Calculated properties

compound; symmetry; system; theory; result; lab value
YCo3B2; P6/mmm; at 15 GPa; r²SCAN; "lattice constant a 4.907 Å; lattice constant c 2.890 Å; density 7.917 g/cm³; mean distance to the nearest neighbour 2.158 Å; shortest distance from Co to its first shell of neighbours 2.024 Å; longest distance from Co to its first shell of neighbours 2.024 Å"; YCo3B2 (P6/mmm) at ambient pressure: a = 5.031, c = 3.036 Å (polycrystal, powder XRD)
Na3GaI4; I4/mmm; -; r²SCAN; "lattice constant a 6.499 Å; lattice constant c 13.02 Å; density 3.903 g/cm³; mean distance to the nearest neighbour 3.232 Å; mean distance from Na to its 6 nearest neighbours 3.246 Å"; -
MgY2GeO6; R-3, no. 148; -; HSE; "lattice constant a 5.419 Å; lattice constant c 12.90 Å; density 5.629 g/cm³; mean distance to the nearest neighbour 1.966 Å"; -
intermetallic TaNbWMo; F-43m, no. 216; -; r²SCAN; "lattice constant a 6.445 Å; density 13.74 g/cm³; mean distance to the nearest neighbour 2.791 Å"; TaNbWMo (bcc, Im-3m): density 13.7 g/cm³
Zn5S3Te2; C2, no. 5; under uniaxial strain of +1.5% in the [010] direction; HSE; "lattice constant a 12.67 Å; lattice constant b 5.796 Å; lattice constant c 8.977 Å; density 4.828 g/cm³; mean distance to the nearest neighbour 2.420 Å; shortest distance from Zn to its first shell of neighbours 2.368 Å"; -
NaN3; R-3m; -; HSE; "lattice constant a 3.676 Å; lattice constant c 15.25 Å; density 1.815 g/cm³; mean distance to the nearest neighbour 1.510 Å"; a = 3.646, c = 15.223 Å (diffraction), density 1.846 g/cm³ (hexagonal, 293 K)
CsLiCu2Br4; I222; -0.5% uniaxial strain along [100]; r²SCAN; "lattice constant a 6.641 Å; lattice constant b 8.490 Å; lattice constant c 9.157 Å; density 3.773 g/cm³; mean distance to the nearest neighbour 2.478 Å; shortest distance from Li to its first shell of neighbours 2.550 Å"; -
zinc hafnium oxide (ZnHfO3); R3c, no. 161; -; r²SCAN; "lattice constant a 5.282 Å; lattice constant c 14.33 Å; density 8.399 g/cm³; mean distance to the nearest neighbour 2.002 Å; shortest distance from Zn to its first shell of neighbours 1.990 Å; longest distance from Zn to its first shell of neighbours 1.990 Å"; -
GaAl2P3; P3m1; -2.4% uniaxial strain along [0001]; r²SCAN; "lattice constant a 3.884 Å; lattice constant c 9.236 Å; density 2.981 g/cm³; mean distance to the nearest neighbour 2.338 Å; shortest distance from Al to its first shell of neighbours 2.335 Å; longest distance from Al to its first shell of neighbours 2.361 Å"; -
intermetallic Sc2ZnAl; P4/mmm, no. 123; (110) plane strained biaxially by +3%; r²SCAN; "lattice constant a 3.363 Å; lattice constant c 6.992 Å; density 3.830 g/cm³; mean distance to the nearest neighbour 2.894 Å; shortest distance from Zn to its first shell of neighbours 2.876 Å; longest distance from Zn to its first shell of neighbours 2.958 Å"; -
1T-HfSe2; P-3m1; -; HSE06+D3; "lattice constant a 3.737 Å; lattice constant c 6.334 Å; density 7.293 g/cm³; mean distance to the nearest neighbour 2.660 Å; shortest distance from Se to its first shell of neighbours 2.660 Å; longest distance from Se to its first shell of neighbours 2.660 Å"; a = 3.748, c = 6.159 Å (octahedral coordination), density 7.46 g/cm³
A15 Nb3Ir; -; -; r²SCAN; "lattice constant a 5.150 Å; density 11.45 g/cm³; mean distance to the nearest neighbour 2.651 Å; mean distance from Nb to its 14 nearest neighbours 2.992 Å"; a = 5.131 Å (A15, 298 K), density 11.52 g/cm³
zinc-blende HgSe; -; -; GGA-PBEsol; "lattice constant a 6.133 Å; density 8.048 g/cm³; mean distance to the nearest neighbour 2.656 Å; mean distance from Se to its 4 nearest neighbours 2.656 Å"; a = 6.084 Å (cubic), density 8.21 g/cm³ (cubic, 298 K)
Ti2NiSi2; P4/mbm; -; r²SCAN; "lattice constant a 5.964 Å; lattice constant c 3.861 Å; density 5.093 g/cm³; mean distance to the nearest neighbour 2.398 Å"; -
AuIn2; Fm-3m; +1.6% uniaxial strain along [111]; r²SCAN; "lattice constant a 6.582 Å; density 9.939 g/cm³; mean distance to the nearest neighbour 2.845 Å; shortest distance from Au to its first shell of neighbours 2.845 Å; longest distance from Au to its first shell of neighbours 2.867 Å; mean transverse strain -0.650 %"; "unstrained AuIn2 (Fm-3m): density 10.3 g/cm³; unstrained AuIn2 (fluorite, Fm-3m): a = 6.52 Å (298 K)"
potassium calcium bromide (KCaBr3); Cmcm, no. 63; (001) plane strained biaxially by -2.25%; HSE; "lattice constant a 4.192 Å; lattice constant b 14.02 Å; lattice constant c 10.94 Å; density 3.294 g/cm³; mean distance to the nearest neighbour 2.970 Å; shortest distance from Ca to its first shell of neighbours 2.897 Å"; -